crystal  symmetry  case  experiment  functional  remark  result
NaSbO3 (sodium metaantimonate)  P4/mbm, No. 127  -  -  PBE  doubtful  harmonic mean of the directional hole effective masses 1.290 m0
BiNbO4  Pnna  -  -  r2SCAN  doubtful  electron band mass 1.08 m0
TiN (titanium(III) nitride)  Fm-3m, No. 225  lattice fixed to that of HfN  unstrained TiN (Fm-3m): shear modulus 210 GPa (polycrystal, 298 K), Young's modulus 440 GPa; unstrained TiN (cubic, Fm-3m): C11 625 GPa, C12 165 GPa  PBE  -  average DOS within approximately ±0.2 eV of the Fermi level 0.566 states/eV per atom; ⟨vF⟩ 5.607 10⁵ m/s; Hill-averaged shear modulus GH 98.83 GPa; isotropic Young's modulus in the Voigt–Reuss–Hill (VRH) scheme 229.3 GPa; elastic stiffness c11 199.6 GPa; elastic stiffness c12 68.74 GPa
SnO2 (tin(IV) oxide)  I-42d, No. 122  -  SnO2 (P42/mnm): volume 11.97 Å³/atom (diffraction)  rVV10  doubtful: it relaxed to a cell whose proportions differ from the given one's by over 8%  volume per atom 21 A^3/atom
Ta3NbO10  Amm2  +1.5% uniaxial strain along [100]  -  CHGNet 0.3.0 (machine-learned potential)  -  volume per atom 18 A^3/atom
B1 hafnium(IV) carbide  -  -  -  r2SCAN  -  volume per atom 13 A^3/atom
Pb2In  I4/mmm, No. 139  lattice fixed to that of Hg2In  -  SCAN  -  calculated E_gap 0.0 eV
BiSn  Fm-3m, No. 225  -  -  PBE  -  a-axis length 6.370 Å; ρ_calc 8.419 g/cm³; average distance from each atom to its closest neighbor 3.185 Å; shortest Sn–X distance (X in the first shell) 3.185 Å; longest Sn–neighbour distance in the first coordination sphere 3.185 Å